First-principles data

monoclinic zirconia by r2SCAN+U => computed bandgap 4.15 eV [experiment: band gap = 5.5 eV]
Ac4NiMn3O12 (space group C2/m) by r2SCAN+U => largest atomic magnetic moment 3.79 Bohr magnetons, saturation magnetization 0.61 T, energy of the lowest non-ferromagnetic order relative to the ferromagnetic state 26 meV per magnetic atom
CoFeSc<sub>2</sub>GaO<sub>7</sub> (space group Pmma, no. 51) by r2SCAN+U => bulk modulus K 184 GPa
Ti<sub>6</sub>Mn<sub>9</sub>Ga<sub>2</sub>Si (space group P6<sub>3</sub>22, no. 182) by PBEsol => volume 12.6 Å3/atom